Calculated properties

MgTe [No. 216] | HSE06 | calculated band gap 3.33 eV [lab value: band gap 3.4 eV (zincblende, direct, low temperature)]
Pd5TlSe [P4/mmm] | r2SCAN | calculated band gap 0.00 eV
argutite (GeO2) | HSE06 | calculated band gap 3.82 eV [lab value: band gap 4.68 eV (rutile, 10 K, optical absorption)]
K6CuSi2O8 [No. 2] | HSE06 | calculated band gap 3.81 eV
ZrMoN2 [No. 194] | HSE06 | calculated band gap 0.00 eV
Ca2BiO2(AsO4) [No. 36] | HSE06 | calculated band gap 4.53 eV
Sr2La2O5 [No. 63] | HSE06 | calculated band gap 4.48 eV
Ba4OF6 [No. 137] | HSE06 | calculated band gap 5.08 eV
IrIn2 [Fm-3m] | r2SCAN | calculated band gap 0.00 eV
AgIn3As2Te2 [P-4m2] | HSE06 | calculated band gap 0.42 eV
MgB2O4 [C2/c] | HSE06 | calculated band gap 8.87 eV
La4AsTe7 [No. 115] | r2SCAN+rVV10 | calculated band gap 0.00 eV
Sr2Ta2O7 [No. 14] | HSE06 | calculated band gap 4.53 eV [lab value: Sr2Ta2O7 (Cmcm): band gap 4.6 eV (powder)]
BeZnGe2As4 [No. 82] | DD-RSH-CAM with spin-orbit coupling | calculated band gap 1.22 eV
CsCO2F [No. 11] | HSE06 | calculated band gap 6.84 eV
Cu2SiSeS2 [No. 44] | r2SCAN | calculated band gap 0.50 eV
Na2Ti2O5 [No. 12] | HSE06 | calculated band gap 4.87 eV
cubic BaF2 [No. 225] | HSE06 | calculated band gap 8.77 eV [lab value: band gap 10.5 eV]
Be2Ge2AsP3 [No. 5] | r2SCAN | calculated band gap 1.03 eV
orthorhombic CaVO3 [No. 62] | HSE06 | calculated band gap 1.74 eV
LiMnO4 [No. 14] | r2SCAN+rVV10 | calculated band gap 1.79 eV
NdMg2FeO6 [No. 7] | r2SCAN+U (remark: 4f levels left out) | calculated band gap 1.52 eV
SrMo2TeO9 [No. 4] | GW (G₀W₀@HSE06) | calculated band gap 5.12 eV
Sc2Co [No. 140] | r2SCAN | calculated band gap 0.00 eV